[PBEsol] NaC [Immm, No. 71], (010) face, 16.2 Å slab: computed minimum direct band gap = 2.986 eV
[HISS] Tl2CaBr4 [C2/m, No. 12], (100) face, 12.2 Å slab: computed minimum direct band gap = 4.761 eV
[r²SCAN] 3R-Lu2CCl2, two-dimensional crystal, 2 ML: computed minimum direct band gap = 1.390 eV
[HSE06] ordered Cd0.5Hg0.5S0.25Te0.75 [Cm, No. 8], (010) face, 6.7 Å slab: computed minimum direct band gap = 1.747 eV
[PBEsol] CaSrGe [F-43m, No. 216], (110) face, 5.2 Å slab: computed minimum direct band gap = 0.541 eV
[HSE06] AlZnAsS [R3m, No. 160], (11-20) face, 3.9 Å slab: computed minimum direct band gap = 3.476 eV
[HSE12] ordered Cd0.75Hg0.25S0.5Se0.5 [R3m, No. 160], (11-20) face, 6.3 Å slab: computed minimum direct band gap = 2.516 eV
[mBEEF] YBaNO [Pca2_1, No. 29]: computed minimum direct band gap = 2.725 eV
[HISS+SOC] ordered ScAs0.5Sb0.5 [P4/mmm, No. 123], (110) face, 11.2 Å slab (remark: doubtful): computed minimum direct band gap = 0.222 eV
[LDA] orthorhombic perovskite ZnGeO3, (001) face, 5.0 Å slab: computed minimum direct band gap = 1.902 eV
[PBEsol] AlScO3 perovskite, (100) face, 7.8 Å slab: computed minimum direct band gap = 3.296 eV
[HSE06] CsCaInBr6 [P312], (11-20) surface, 7.2 Å film: computed minimum direct band gap = 3.701 eV
[HSE03] La3NTeSe [P2_1/m, No. 11], (110) face, 3.8 Å slab (remark: doubtful: the gap is so narrow that the bands may be crossed or inverted): computed minimum direct band gap = 0.118 eV
[HISS] ordered K0.5Li0.5CuCl2 [I222, No. 23], (001) face, 4.0 Å slab: computed minimum direct band gap = 5.027 eV
[GW (G0W0@r²SCAN)] α-cristobalite SiO2 [P4_12_12, No. 92], (001) face, 8.8 Å slab: computed minimum direct band gap = 7.786 eV [experiment: bulk SiO2 (P42/mnm): optical gap 8.75 eV (single crystal, 290 K, optical absorption threshold)]
[HSE12s+SOC] Bi2ZnO4 [C2/m, No. 12], (010) face, 6.8 Å slab: computed minimum direct band gap = 3.428 eV